DFT results

PdMnRb<sub>2</sub>F<sub>6</sub> in Fm-3m, element: Pd
functional: r2SCAN+U+V (U and V by linear response)
largest moment of an atom by r2SCAN+U+V: 4.21 μB

SiI<sub>3</sub> in R-3
functional: r2SCAN+D4
density: 4.00 g/cm³
energy above competing phases: -18 meV/atom

Fe<sub>2</sub>YH<sub>6</sub> in F-43m
functional: DFT (r2SCAN)
volume: 8 Å³ per atom

CrBaCl<sub>4</sub> in I4/mcm, double counting: following, kelvin: 600
functional: PBEsol+DMFT at 600 K, paramagnetic
gap of the paramagnet by DMFT: 2.4 eV
paramagnet's largest lasting local moment along one axis by DMFT: 4.0 μB
largest instantaneous local moment along one axis by DMFT: 4.03 μB

Pb<sub>2</sub>Na<sub>2</sub>O<sub>3</sub> in I2<sub>1</sub>3
functional: hybrid DFT (HSE06)
theoretical band gap: 1.7 eV

GaLiI<sub>3</sub> in P6<sub>3</sub>/mcm
functional: r2SCAN+rVV10
formation energy: -0.8 eV per atom

Fe<sub>4</sub>Li<sub>2</sub>S<sub>7</sub> in P1
functional: DFT (r2SCAN)
theoretical least direct gap: 1.05 eV

AlYb<sub>2</sub>Si<sub>2</sub> in P4/mbm
functional: DFT (r2SCAN)
density: 7.15 g/cm³
energy above competing phases: -24 meV/atom
cohesive energy: 4.05 eV/atom
states at Fermi level: 0.92 per eV per atom

Be<sub>2</sub>AsO<sub>2</sub> in P3
functional: r2SCAN+rVV10
formation energy: -2.2 eV per atom

VMnLi<sub>2</sub>O<sub>4</sub> in Pc
functional: r2SCAN+U
net magnetic moment: 0.0 μB per atom

Ni<sub>2</sub>Ba<sub>6</sub>O<sub>9</sub> in I4/m
functional: r2SCAN+U
largest atomic moment: 1.86 μB
magnetisation: 0.00 T
lead of parallel spins over the best other order: -1 meV per magnetic atom

BeAl2O4 in P-3m1
functional: hybrid DFT (HSE06)
theoretical band gap: 8.4 eV
expt.: BeAl2O4 (chrysoberyl, Pnma): band gap = 9.0 eV (single crystal)

Sc<sub>2</sub>CI<sub>2</sub> in Ibam
functional: r2SCAN+rVV10
density: 4.21 g/cm³
energy above competing phases: 167 meV/atom
cohesive energy: 4.77 eV/atom

hexagonal MnCsF<sub>3</sub> in P6<sub>3</sub>/mmc
functional: r2SCAN+rVV10
net magnetic moment: 0.0 μB per atom

CsGaO2 in Fd-3m
functional: hybrid DFT (HSE06)
formation energy: -1.8 eV per atom

MnReI2Cl4 in C2
functional: r2SCAN+U
formation energy: -0.9 eV per atom

half-Heusler PtDySb
functional: DFT-PBE
volume: 24 Å³ per atom

NiZnLa<sub>2</sub>O<sub>6</sub> in R-3
functional: r2SCAN+U
formation energy: -2.6 eV per atom

Re<sub>2</sub>BaKO<sub>6</sub> in P4/mmm
functional: DFT (r2SCAN)
volume: 13 Å³ per atom

scheelite-type NdAsO<sub>4</sub>
functional: DFT (r2SCAN)
remark: 4f moments left out
net magnetic moment: 0.0 μB per atom

BaPb2MgF8 in P4/mmm
functional: hybrid DFT (HSE06)
theoretical band gap: 5.7 eV

ZnKSb in P-6m2
functional: DFT (r2SCAN)
volume: 32 Å³ per atom
expt.: ZnKSb (P63/mmc): volume = 31.24 Å³/atom (diffraction)

LiOH·H<sub>2</sub>O in Cmc2<sub>1</sub>
functional: r2SCAN+D4
formation energy: -1.3 eV per atom
expt.: LiOH(H2O) (C2/m): formation enthalpy = -188.77 kcal/mol (single crystal, 298 K)

Bi4Ni5S4 in Fmm2
functional: r2SCAN+rVV10
volume: 19 Å³ per atom